Computed values

1. Mg₃Sc₃Au₂ (P6̄2m), on the lattice of Mg3Sc3Rh2: r²SCAN mean distance to the nearest neighbour 2.846 Å, mean distance from the Au site to its 11 nearest neighbours 2.911 Å
2. CsBeP (P6̄m2): r²SCAN calculated smallest direct gap 1.554 eV
3. M-type YTaO₄, +3% uniaxial strain along [100], other dimensions held: r²SCAN+SOC energy relative to the unstrained cell 8.838 meV/atom, uniaxial stress, positive in tension 7.225 GPa
4. AlB2-type CaSi₂ (P6/mmm), at 2.5 GPa: GGA-PBEsol volume 19.0 Å³/atom; vs experiment: CaSi2 (P-3m1) at ambient pressure: volume 22.25 Å³/atom (diffraction)